indium gallium aluminum arsenide In3GaAlAs5 (Cm, monoclinic), neutral vacancy on the As sublattice (next to 1 Al and 3 In), 30-atom supercell, referenced to the pure elements by LDA (remark: doubtful: it includes the strain energy of another functional's geometry) → formation energy E_f 2.5 eV
HfZrC2 (P-6m2), (11-20) surface, 10.0 Å film by LDA → calculated energy gap 0.0 eV
ZrHfS2TeSe, two-dimensional crystal by PBE → E_vac − E_CBM 5.2 eV
rock-salt LiCl (Fm-3m) by PBEsol → calculated energy gap 6.3 eV; vs measured: band gap = 9.4 eV (rock salt, mostly low-temperature values)
romarchite (SnO) by r²SCAN+D3(BJ) → a-axis lattice constant 3.801 Å, unit-cell parameter c 4.772 Å; vs measured: a = 3.79, c = 4.83 Å (romarchite)
SnGe2SeTe2 (P3m1, trigonal) by HSE06 → calculated largest eigenvalue gap in the neighborhood of the Fermi level 0.556 eV, calculated highest occupied to lowest unoccupied eigenvalue gap 0.556 eV
ordered Ge1.5Si1.5N4 (Imm2, orthorhombic), neutral vacancy on the N sublattice (site 3 of 4), periodic cell with 28 atoms by LDA (remark: doubtful) → total spin magnetic moment of the cell 0.004 μ_B, largest local spin magnetic moment μ_spin 0.000 μ_B
rock-salt ZrN (110) (Fm-3m, cubic), 6.4 Å thick layer by PBEsol → E_vac − EF 3.0 eV; vs measured: ZrN (Fm-3m): work function = 3.9 eV
Ni-Fe compound Ni3Fe (I4/mmm, tetragonal), neutral vacancy on the Ni sublattice (site 1 of 2), periodic cell with 32 atoms by LAK → D(E) averaged from about 0.4 eV below to about 0.4 eV above EF 0.632 states/eV per atom, spin polarisation of the electronic states near the Fermi level -64.32 %, total spin magnetic moment of the cell 40.67 μ_B, largest local spin magnetic moment μ_spin 3.204 μ_B
Bi3Sb3Se3Te2S4, sheet by PBE (remark: doubtful: it includes the strain energy of another functional's geometry) → mixing energy relative to isostructural BiSbSeTe2 and BiSbSeS2 sheets 2.034 meV per atom
ReCrCaSrO6 (F-43m, cubic) by PET-OMat-S (machine-learned potential) → highest phonon frequency at q = 0 for the cell used in the calculation 862.0 1/cm
In2AsP (P3m1), (11-20) surface, 4.2 Å film by LDA → calculated direct gap Eg,dir 1.784 eV
Sb2STe2 (R3m) by HSE06@PBE → calculated direct gap Eg,dir 0.643 eV
praseodymium iron gallium antimonide PrFe2GaSb (I4mm, tetragonal), (100)-oriented surface, 6.1 Å thick layer by LDA (remark: doubtful) → mean distance to the closest neighbouring atom 2.407 Å, distance between the top and bottom atomic planes of the slab 5.005 Å, minimum interatomic distance 2.122 Å
TiSiC2 (R3m, rhombohedral), P atom occupying a C lattice site (next to 1 Si and 3 Ti), 1 out of 14 by r²SCAN → substitution energy E_sub 1.2 eV
nickel oxide NiO2, neutral vacancy on the Ni sublattice in a sheet, 36-atom simulation cell, biaxially strained in-plane by -1.5% by HSE06 → E_vac − E_CBM 7.6 eV
BiSbSe2Te (C2/m, monoclinic), two-dimensional crystal, 2L by PBE+D3(BJ) → valence band maximum below the vacuum level 5.2 eV
molybdenum nitride MoN (P63/mmc, hexagonal) by r²SCAN → calculated energy gap 0.0 eV; vs measured: MoN (hexagonal, ordered, P63mc): band gap = 0 eV (a metal, no gap)
aluminum indium gallium sulfide AlInGa2S6 (R3, rhombohedral) by rSCAN → average volume per atom 19 Å^3/atom
gallium aluminum oxide GaAlO3 (R-3, rhombohedral), neutral vacancy on the Ga sublattice, 40-atom supercell, referenced to the pure elements by PBEsol → formation energy E_f 9.2 eV
MnP-type NiGe (001), 8.8 Å thick layer by LDA → E_vac − EF 4.6 eV
palladium platinum fluoride PdPtF6 (R-3, rhombohedral), (11-20)-oriented surface, 10.5 Å thick layer by PBEsol → valence band maximum below the vacuum level 7.9 eV
hexagonal GaN (10-10), 5.6 Å thick layer by PBE → valence band maximum below the vacuum level 5.7 eV; vs measured: GaN (P63mc): ionisation energy = 7.5 eV (p-type; sum of electron affinity and band gap)
HfTi4N5 (R-3m), neutral Ti-on-Hf antisite, 40-atom cell by r²SCAN+SOC → D(E) averaged from about 0.4 eV below to about 0.4 eV above EF 0.402 states/eV per atom
LiFe6Si4 (R-3m) by PBEsol → net magnetization 0.8 μB/atom
tantalum carbide Ta2C, slab cut parallel to the (10-10) plane, ≈8 Å thick, Ta → Nb substitution at the outermost Ta sites by PBEsol → D(E) averaged from about 0.2 eV below to about 0.2 eV above EF 0.780 states/eV per atom
MnI2 (P-3m1), sheet, 1 layer by LDA (remark: not the ground state) → net magnetization 1.7 μB/atom
GeSi4C4Sn (P3m1, trigonal), neutral vacancy on the C sublattice (site 1 of 4), periodic cell with 30 atoms by r²SCAN → D(E) averaged from about 0.4 eV below to about 0.4 eV above EF 0.140 states/eV per atom
La-Zn-Pt compound LaZn2Pt3 (Cmmm, orthorhombic) by SevenNet-l3i5 (machine-learned potential) → Voigt–Reuss–Hill shear modulus 36.92 GPa, Young's modulus (Voigt–Reuss–Hill average) 101.8 GPa, highest phonon frequency at q = 0 for the cell used in the calculation 233.6 1/cm, mixing enthalpy with respect to P6/mmm LaZn5 and P6/mmm LaPt5 -220.9 meV per atom, VRH Poisson's ratio 0.379, isotropic aggregate VP 3.863 km/s
Sc3BSn (Pm-3m) by LDA → average volume per atom 19 Å^3/atom; vs measured: volume = 19.10 Å³/atom (diffraction)
h-MgO (10-10), 18.1 Å thick layer by HSE06@PBE → calculated direct gap Eg,dir 4.696 eV; vs measured: bulk MgO (Fm-3m): band gap = 7.8 eV
α-quartz SiO2 (0001), 7.3 Å thick layer by SevenNet-l3i5 (machine-learned potential) → surface energy σ 2.2 J/m^2; vs measured: SiO2 (quartz, P3121): mean surface energy = 0.78 J/m² (powder)